DFT results

At the DFT (LDA) level, tetragonal Se₃Te (P4/mmm, no. 123) shows a volume of 24 Å³ per atom. At the PET-OMat-S+D3(BJ) (machine-learned potential) level, AgCu7O4 (R-3m) (-3% uniaxial strain along [1-100]) shows a volume of 13 Å³ per atom. According to DFT-PBE, monoclinic GeN₄Si₂ (Pm, no. 6) has a volume of 11 Å³ per atom. According to SevenNet-l3i5 (machine-learned potential), trigonal Al₂NP (P3m1, no. 156) ((0001) biaxial strain, ε = +0.5%) has a volume of 15 Å³ per atom. According to Tersoff (force field), SC16 gallium monoarsenide (under 1.5 GPa pressure) has a volume of 20 Å³ per atom. In the lab, GaAs (F-43m) at ambient pressure shows a volume of 22.59 Å³/atom (diffraction). At the DFT-r2SCAN level, C54 titanium disilicide (under 3 GPa pressure) shows a volume of 14 Å³ per atom. Measurements on TiSi2 (Fddd) at ambient pressure find a volume of 14.14 Å³/atom (diffraction). At the MACE-MPA-0 (machine-learned potential) level, rhombohedral Mg₆O₇Zn (R3̄m, no. 166) (-1% axial strain in the [112̄0] direction) shows a volume of 10 Å³ per atom. According to PET-OMAD-S (machine-learned potential), hexagonal Ba₃Nb₂O₉Pb (P6₃/mmc, no. 194) has a volume of 17 Å³ per atom.